Benchmark for C18H20N4O4 (P1)

Volume
- calculated, r2SCAN+rVV10: 8.73 Å³/atom
- measured: 9.30 Å³/atom (100 K, diffraction)